DFT results

| compound | symmetry | system | observed | method | result |
|---|---|---|---|---|---|
| Mn2YBaO5 | P4/nmm | - | - | r2SCAN+U | theoretical density 5.86 g cm⁻³; energy relative to competing phases -9 meV/atom; DOS at the Fermi level 0.07 per eV per atom |
| lithium indate (LiInO2) | Fd-3m | - | LiInO2 (I41/amd): optical gap = 4.0 eV (from a Tauc plot, at an unstated temperature, by diffuse reflectance, on a powder) | r²SCAN | computed band gap 3.1 eV |
| CaRa2I6 | P-62m | - | - | r2SCAN+rVV10 | theoretical density 5.77 g cm⁻³; energy relative to competing phases 36 meV/atom; cohesive energy 3.54 eV atom⁻¹ |
| PbO4H4 | Fdd2 | - | - | r2SCAN+rVV10 | atomic volume 8 Å3/atom |
| Sc3YGe | I4/mmm | - | - | r²SCAN | atomic volume 24 Å3/atom |
| cesium hexachloropalladate (Cs2PdCl6) | Fm-3m | - | - | HSEsol | computed band gap 2.7 eV |
| iridium(III) fluoride (IrF3) | R-3c | - | formation enthalpy = -1013 kJ/mol for Ir2F6 (0 K) | r2SCAN+rVV10 | enthalpy of formation -1.6 eV atom⁻¹ |
| TcNaH8 | Amm2 | - | - | r²SCAN | magnetic moment 0.0 Bohr magnetons per atom |
| GaNb2Ti2 | I4/mmm | - | - | r²SCAN | enthalpy of formation -0.1 eV atom⁻¹ |
| iridium monoboride (IrB) | Cmcm | treated as non-magnetic | - | r²SCAN | enthalpy of formation -0.3 eV atom⁻¹ |
| VOBr2 | Ama2 | - | - | r2SCAN+U | theoretical density 4.18 g cm⁻³; energy relative to competing phases -26 meV/atom |
| Rb2C2 | P-62m | - | - | r²SCAN | enthalpy of formation 0.2 eV atom⁻¹ |
| wurtzite magnesium selenide | P6_3mc | - | MgSe (NaCl type (B1), Fm-3m): formation enthalpy = -272 kJ/mol (298 K) | r2SCAN+rVV10 | enthalpy of formation -1.5 eV atom⁻¹ |
| Ta3Zr5C7 | Cm | - | - | PBE | theoretical density 9.21 g cm⁻³; energy relative to competing phases 15 meV/atom; cohesive energy 8.14 eV atom⁻¹; DOS at the Fermi level 0.25 per eV per atom |
| MgP2H4 | P-4m2 | - | - | r²SCAN | enthalpy of formation -0.2 eV atom⁻¹ |
| AlInZnTe4 | I-4 | - | - | r2SCAN+rVV10 | theoretical density 5.30 g cm⁻³; cohesive energy 3.10 eV atom⁻¹ |
| SnGa2Au3 | P6_3/mmc | - | - | r²SCAN | theoretical density 11.65 g cm⁻³; energy relative to competing phases 34 meV/atom; cohesive energy 3.36 eV atom⁻¹; DOS at the Fermi level 0.29 per eV per atom |
| Cr2TlKF6 | I422 | - | - | r2SCAN+U | computed band gap 2.0 eV |
| Ag3FeSc3RhO9 | P3m1 | - | - | r2SCAN+U | maximum local moment m_max 3.72 Bohr magnetons; energy of the lowest non-ferromagnetic order relative to the ferromagnetic state -268 meV per magnetic atom |
| Mn4RbSbP2 | P4mm | - | - | r2SCAN+rVV10 | computed band gap 0.0 eV |
| In2Ir2Sr | I4/mmm | - | - | r²SCAN | magnetic moment 0.0 Bohr magnetons per atom |
| MgV4O5 | I4/m | - | - | r²SCAN | atomic volume 10 Å3/atom |
| TaCsB2O6 | Pmn2_1 | - | - | r²SCAN | electronic dielectric permittivity ε_el (r2SCAN meta-GGA) 3.21 |
| cubic barium metastannate | - | - | - | HSE06 | magnetic moment 0.0 Bohr magnetons per atom |